Calculated properties

| Crystal | Symmetry | System | measured | Functional | Remark | Result |
|---|---|---|---|---|---|---|
| Nb3MnP4 | Pnnm | - | - | r²SCAN+rVV10 | - | volume 15.8 Å³ per atom |
| GaN3Zn3 | P21/c | - | - | r2SCAN | - | volume 11.6 Å³ per atom |
| Fe3W | Cmcm | - | - | r2SCAN | - | largest atomic moment 2.80 μB; magnetisation 1.42 T; size of the spin polarisation at Fermi level 22 %; lead of parallel spins over the best other order 46 meV per magnetic atom |
| RbSb | P212121 | - | band gap = 0.88 eV | HSE06 | - | theoretical least direct gap 1.13 eV |
| Cr2WO7 | Cm | (110) surface | - | r2SCAN | perhaps lowered by a distortion | surface energy 0.20 J/m² |
| MoO3Y | Pnma | - | - | r2SCAN | - | formation energy -2.81 eV per atom |
| Ag4O5Te | I4/m | - | - | r²SCANh | - | magnetic moment 0.00 μB per atom |
| Pd3Sc | Fm-3m | - | Pd3Sc (Pm-3m): volume = 15.79 Å³/atom (diffraction) | r²SCAN+rVV10 | - | volume 15.8 Å³ per atom |
| CaFe2N3 | Cmc21 | - | - | r2SCAN | - | density 4.30 g/cm³; energy above competing phases 50 meV/atom; cohesive energy 4.74 eV/atom; states at Fermi level 0.34 per eV per atom |
| V3MnO | P4/mmm | - | - | r2SCAN | - | volume 12.8 Å³ per atom |
| CuSiF6·4H2O | P21/c | - | - | r²SCAN+U+rVV10 | - | shear modulus 20 GPa; Young's modulus 49 GPa |
| Fe3I5S2 | I-4 | - | - | r²SCAN+U+rVV10 | - | bulk modulus 15 GPa |
| K2Po4Rb2Zr | Pnma | - | - | r2SCAN | - | formation energy -1.04 eV per atom |
| BeCo4Pd6Pt4 | I4/mmm | double counting: fixed, bands: r2scan, kelvin: 600 | - | r²SCAN+DMFT at 600 K with a fixed double counting, paramagnetic | - | paramagnet's gap by DMFT 0.0 eV; paramagnet's largest lasting local moment along one axis by DMFT 0.94 μB; largest instantaneous local moment along one axis by DMFT 1.69 μB |
| (3 3 1)-oriented AlLiRh2 surface | Fm-3m | - | - | r2SCAN | - | work function 4.12 eV |
| moly disulfide | P63/mmc | - | density = 5060 kg/m³ (hexagonal, 298 K) | r²SCAN+D4 | - | density 4.48 g/cm³; energy above competing phases 21 meV/atom |